With Tersoff (force field), we obtain for ordered Ge0.75Si0.25 in P3m1 (uniaxial strain ∥ [1-100]: -2.4%) a volume per atom of 22 Å³ per atom.
With PBE+D3(BJ), we obtain for AlB5As6 in Amm2 a volume per atom of 19 Å³ per atom.
Calculations on PbGe4Se3Te2 in R3m with DFT (PBEsol) yield a volume per atom of 25 Å³ per atom.
With DFT (PBE), we obtain for Ba2RuVO6 in P4/mmm (uniaxial strain ∥ [110]: +2%) a volume per atom of 13 Å³ per atom.
With MACE-MPA-0+D3(BJ) (machine-learned potential), we obtain for In2SSe2 in P3m1 a volume per atom of 25 Å³ per atom.
With DFT (PBEsol), we obtain for KBe2BO3F2 in R32 a volume per atom of 12 Å³ per atom. Measurements on KBe2BO3F2 (R32) find a volume of 11.78 Å³/atom (diffraction).
With DFT (PBE), we obtain for WCoSi in Amm2 (uniaxial strain ∥ [010]: -0.8%) a volume per atom of 12 Å³ per atom.
With PET-MAD-S 1.6 (machine-learned potential), we obtain for rock-salt scandium monoarsenide a volume per atom of 21 Å³ per atom. When ScAs (Fm-3m) is measured, the volume is 20.39 Å³/atom (diffraction).